When InAl2PAs2 in P3m1, No. 156 is calculated with WC, the calculated largest eigenvalue gap in the neighborhood of the Fermi level is 0.871 eV and the calculated HOMO-LUMO energy gap ΔEHL is 0.871 eV. We ran M06-HF on chalcopyrite CuGaSe2 in I-42d and found that its calculated largest eigenvalue gap in the neighborhood of the Fermi level is 7.027 eV and its calculated HOMO-LUMO energy gap ΔEHL is 7.027 eV. When it is measured, the band gap is 1.7 eV (chalcopyrite, direct). When SnPtS3Se in Cm is calculated with rVV10, the calculated largest eigenvalue gap in the neighborhood of the Fermi level is 0.660 eV and the calculated HOMO-LUMO energy gap ΔEHL is 0.660 eV. We ran evGW@r2SCAN on a neutral Te antisite on the I site (TeI) in BiTeO3I in P21/c, No. 14 (supercell size: 24 atoms) (remark: doubtful) and found that its calculated largest eigenvalue gap in the neighborhood of the Fermi level is 2.033 eV. We ran DD-RSH-CAM on Sb substituting for Bi in MoBiF6 in R-3 (1 in 4) and found that its calculated largest eigenvalue gap in the neighborhood of the Fermi level is 5.773 eV, its calculated HOMO-LUMO energy gap ΔEHL is 5.773 eV, its net spin magnetic moment per cell is 12 μB and its maximum spin magnetic moment on a single atom is 2.683 μB. We ran DFT-HSE06 on Ge substituting for P in PbBiPO5 in P-1 (1 in 6) and found that its calculated largest eigenvalue gap in the neighborhood of the Fermi level is 3.088 eV, its calculated HOMO-LUMO energy gap ΔEHL is 1.110 eV, its net spin magnetic moment per cell is 1 μB and its maximum spin magnetic moment on a single atom is 0.202 μB. When a neutral Te antisite on the Bi site (TeBi) in LiGeBiTe3 in P3m1, No. 156 (supercell size: 24 atoms) is calculated with BEEF-vdW, the calculated largest eigenvalue gap in the neighborhood of the Fermi level is 0.339 eV and the calculated HOMO-LUMO energy gap ΔEHL is 0.000 eV. When ZnRhF6 in R-3, No. 148 is calculated with DFT-HSE06 (remark: doubtful), the calculated largest eigenvalue gap in the neighborhood of the Fermi level is 2.184 eV. We ran r2SCAN+D3(BJ)-ATM on Cs2OsO2F4 in C2/m, No. 12 and found that its calculated largest eigenvalue gap in the neighborhood of the Fermi level is 2.138 eV and its calculated HOMO-LUMO energy gap ΔEHL is 1.646 eV. We ran DFT-HSE06 on C substituting for Se in wurtzite CdSe in P63mc (1 in 18) (remark: doubtful) and found that its calculated largest eigenvalue gap in the neighborhood of the Fermi level is 0.806 eV. In experiments on undoped CdSe (α, P63mc), the band gap is 1.74 eV (298 K). When a neutral missing P atom (VP) (next to 2 Al and 2 In) in In2GaAl3P6 in C2, No. 5 (supercell size: 36 atoms) is calculated with DFT (LDA) (remark: doubtful: the moment doesn't fit the electron count, so bands are partly filled on this k-mesh), the calculated largest eigenvalue gap in the neighborhood of the Fermi level is 0.608 eV and the calculated HOMO-LUMO energy gap ΔEHL is 0.000 eV. When Se substituting for O in LiNbO2 in P63/mmc (25% Se) is calculated with DFT-HSE06, the calculated largest eigenvalue gap in the neighborhood of the Fermi level is 1.419 eV and the calculated HOMO-LUMO energy gap ΔEHL is 1.419 eV. We ran HSE06+D3(BJ) on a neutral Zr antisite on the I site (ZrI) in ZrIBr2 in Amm2, No. 38 (supercell size: 32 atoms) and found that its calculated largest eigenvalue gap in the neighborhood of the Fermi level is 0.235 eV and its calculated HOMO-LUMO energy gap ΔEHL is 0.000 eV. We ran DFT-HSE06 on a neutral H interstitial in Cs2MnF2Cl4 in I4/mmm (36-atom cell) and found that its calculated largest eigenvalue gap in the neighborhood of the Fermi level is 1.118 eV, its calculated HOMO-LUMO energy gap ΔEHL is 1.118 eV, its net spin magnetic moment per cell is 13 μB and its maximum spin magnetic moment on a single atom is 2.930 μB. We ran DD-r2SCANH on Cs-site K (KCs) in CsLiCdTe2 in I-4m2, No. 119 (1 of 9 replaced) and found that its calculated largest eigenvalue gap in the neighborhood of the Fermi level is 3.026 eV and its calculated HOMO-LUMO energy gap ΔEHL is 3.026 eV. We ran RS-DDH on a neutral He interstitial (He_i) in MgZnS2 in P-4m2, No. 115 (biaxially strained by +1.5% in the (001) plane, cell of 32 atoms) and found that its calculated largest eigenvalue gap in the neighborhood of the Fermi level is 4.115 eV and its calculated HOMO-LUMO energy gap ΔEHL is 4.115 eV. We ran DD-RSH-CAM on Al8NP7 in P-4m2, No. 115 and found that its calculated largest eigenvalue gap in the neighborhood of the Fermi level is 1.742 eV and its calculated HOMO-LUMO energy gap ΔEHL is 1.742 eV. When vanadium-site Ti (Ti_V) in Sr2V2O7 in C2/m, No. 12 (1 of 6 replaced) is calculated with DFT-r2SCAN, the calculated largest eigenvalue gap in the neighborhood of the Fermi level is 3.141 eV and the calculated HOMO-LUMO energy gap ΔEHL is 0.530 eV. Experiment gives undoped Sr2V2O7 (P-1) a band gap of 2.97 eV (powder, UV-visible absorption edge). When a neutral Li vacancy in LiHSe in Cc (72-atom cell) is calculated with DD-RSH-CAM (remark: doubtful: the k-mesh, or the interpolation on it, may be too coarse), the calculated largest eigenvalue gap in the neighborhood of the Fermi level is 3.843 eV. We ran DFT-HSE06 on K2HfH6 in P-62m and found that its calculated largest eigenvalue gap in the neighborhood of the Fermi level is 4.867 eV and its calculated HOMO-LUMO energy gap ΔEHL is 4.867 eV. When Ge-site As (AsGe) in scheelite HfGeO4 (12.5% As substitution) is calculated with HSE03, the calculated largest eigenvalue gap in the neighborhood of the Fermi level is 2.982 eV, the calculated HOMO-LUMO energy gap ΔEHL is 1.009 eV, the net spin magnetic moment per cell is 1 μB and the maximum spin magnetic moment on a single atom is 0.186 μB. We ran DD-r2SCANH on NaRuF6 in R-3, No. 148 and found that its calculated largest eigenvalue gap in the neighborhood of the Fermi level is 7.832 eV, its calculated HOMO-LUMO energy gap ΔEHL is 7.832 eV and its maximum spin magnetic moment on a single atom is 2.472 μB. When RbLi2BiCl6 in R-3, No. 148 is calculated with B1WC, the calculated largest eigenvalue gap in the neighborhood of the Fermi level is 4.855 eV and the calculated HOMO-LUMO energy gap ΔEHL is 4.855 eV. When Se-site Bi (BiSe) in KLi2SbSe4 in I-42m, No. 121 (1 of 16 replaced) is calculated with DFT-r2SCAN, the calculated largest eigenvalue gap in the neighborhood of the Fermi level is 1.020 eV and the calculated HOMO-LUMO energy gap ΔEHL is 0.000 eV. We ran DD-r2SCANH on Cd3HgSe4 in Pmc21, No. 26 and found that its calculated largest eigenvalue gap in the neighborhood of the Fermi level is 1.318 eV and its calculated HOMO-LUMO energy gap ΔEHL is 1.318 eV. We ran DFT-r2SCAN on a neutral Sn interstitial (Sn_i) in Pb5Sn3SSe7 in Pm, No. 6 (supercell size: 32 atoms) and found that its calculated largest eigenvalue gap in the neighborhood of the Fermi level is 0.562 eV and its calculated HOMO-LUMO energy gap ΔEHL is 0.000 eV. When a neutral missing S atom (VS) (site 2 of 2) in ZrSSe in Pmn21, No. 31 (supercell size: 24 atoms) is calculated with DFT (LDA) (remark: doubtful: the moment doesn't fit the electron count, so bands are partly filled on this k-mesh), the calculated largest eigenvalue gap in the neighborhood of the Fermi level is 0.260 eV and the calculated HOMO-LUMO energy gap ΔEHL is 0.000 eV. Experimentally, undoped ZrSSe (alloy, P-3m1) has a band gap of 1.32 eV (optical absorption). We ran DFT-HSE06 on La-site Ba (BaLa) in LaP5 in P21/m, No. 11 (16.7% Ba substitution) (remark: doubtful: the result may owe much to the strain of another method's geometry) and found that its calculated largest eigenvalue gap in the neighborhood of the Fermi level is 0.353 eV and its calculated HOMO-LUMO energy gap ΔEHL is 0.000 eV. We ran DFT-HSE06 on SrSe2 in C2/c, No. 15 and found that its calculated largest eigenvalue gap in the neighborhood of the Fermi level is 1.505 eV and its calculated HOMO-LUMO energy gap ΔEHL is 1.505 eV. We ran DFT-HSE06 on Br-site Se (SeBr) (next to 2 Ge and 1 Mn) in Mn2GeBr6 in C2/m, No. 12 (1 of 24 replaced) and found that its calculated largest eigenvalue gap in the neighborhood of the Fermi level is 2.755 eV, its net spin magnetic moment per cell is 39 μB and its maximum spin magnetic moment on a single atom is 4.561 μB. We ran DFT (LDA) on TiSnS4 in P3m1, No. 156 and found that its calculated largest eigenvalue gap in the neighborhood of the Fermi level is 0.335 eV and its calculated HOMO-LUMO energy gap ΔEHL is 0.335 eV. When Lu2O3 in R-3c is calculated with DFT-r2SCAN, the calculated largest eigenvalue gap in the neighborhood of the Fermi level is 4.603 eV and the calculated HOMO-LUMO energy gap ΔEHL is 4.603 eV. In the lab, Lu2O3 (cubic, Ia-3) shows a band gap of 5.8 eV.